1. SrZn5 in P6/mmm: r2SCAN+SOC DOS near EF (about ±0.4 eV) 0.358 states/eV per atom
2. LiCl (lithium chloride) in F-43m, #216, (110) surface plane, 15.4 Å film: r²SCAN surface energy 0.27 J/m2
3. NbSn2S4Se2 in C2/m, #12: r2SCAN+D3(BJ) heat of formation -0.68 eV/atom
4. Ti2CuAl in Pmmm, #47, neutral Ti-on-Cu antisite defect (TiCu), 32-atom cell: r²SCAN DOS near EF (about ±0.4 eV) 0.899 states/eV per atom
5. NaPdTl2F6(100) slab in I4/mmm, #139, 11.9 Å film: HSE06 (remark: doubtful: it includes the strain energy of another functional's geometry) surface energy 0.26 J/m2
6. Cr3Si (trichromium silicide) in Pm-3n, #223, Co at the Cr position (CoCr), 1 in 24: GGA-PBEsol substitution energy E_sub 0.69 eV
7. BaCu2Al(11-20) slab in R-3m, #166, 12.8 Å film: r2SCAN+SOC (remark: doubtful: it includes the strain energy of another functional's geometry) surface energy 0.92 J/m2
8. Rb4CuSi2O7 in P-1, #2, neutral interstitial Rb (Rb_i), 28-atom cell: DD-RSH-CAM (remark: doubtful) calculated width of the largest electronic gap close to EF 5.449 eV
9. wurtzite-derived Mg2SbN3(110) slab, 10.2 Å film: HISS+SOC (remark: doubtful: it includes the strain energy of another functional's geometry) surface energy 1.92 J/m2
10. NaNiO2 (sodium nickel dioxide) in P21/c, #14: HSE06 volume 9.8 A^3/atom; vs experiment: NaNiO2 (C2/m): volume = 9.98 Å³/atom (diffraction)
11. FrPbCO3F(11-20) slab in P-6m2, #187, 5.4 Å film: HSE06 calculated electronic band gap 4.85 eV
12. Sc2MoCr in P4mm: r²SCAN unit-cell edge length a 3.120 Å, lattice parameter c 7.563 Å